Formula, Space group, System, Functional, Remark, Result, measured
rhombohedral Sr3GeN3, No. 148, -, HSE06, -, theoretical smallest direct gap 1.190 eV; hole mass (harmonic mean over directions) 0.890 m_e, -
rhombohedral InAl4P3Bi2, No. 160, -, HSE06, -, theoretical smallest direct gap 0.368 eV; hole mass (harmonic mean over directions) 0.141 m_e, -
P, P2/m, +1% uniaxial strain along [010], r2SCAN, doubtful: the gap is so narrow that the bands may be crossed or inverted, theoretical smallest direct gap 0.321 eV, "unstrained P (black, Cmce): band gap = 0.31 eV (electrical and photoconductivity measurements)"
Ba2TiZrO6, Amm2, -, HSE06, -, theoretical smallest direct gap 4.758 eV, -
tetragonal Mg2HgZn2Se5, No. 119, at 1.5 GPa, LDA, -, theoretical smallest direct gap 0.918 eV, -
orthorhombic YGa2AlN4, No. 25, on the lattice of ScGa2AlN4, rVV10, -, theoretical smallest direct gap 2.466 eV, -
tetragonal CuPS3, No. 136, "+3.6% uniaxial strain along [001], other dimensions held", DD-r2SCANH, -, theoretical smallest direct gap 2.556 eV, "unstrained CuPS3 (P42/mnm): band gap = 2.2 eV (298 K, UV-vis diffuse reflectance)"
orthorhombic Al3BP3Sb, No. 38, -, evGW0@PBEsol, -, theoretical smallest direct gap 1.520 eV, -
cubic BaSrGe, No. 216, on the lattice of BaSrSi, M05-2X, -, theoretical smallest direct gap 2.231 eV, -
tetragonal NaLiAg2HfS4, No. 111, "+2% biaxial strain in the (001) plane, other dimensions held", SCAN, -, theoretical smallest direct gap 2.840 eV, -
orthorhombic In3P2As, No. 31, -, HSE06, -, theoretical smallest direct gap 0.927 eV, -
monoclinic RaS2, No. 15, "+1.6% biaxial strain in the (001) plane, other dimensions held", HISS, -, "theoretical smallest direct gap 3.463 eV; energy relative to the unstrained cell 3.853 meV/atom; mean in-plane stress, positive in tension 1.174 GPa", -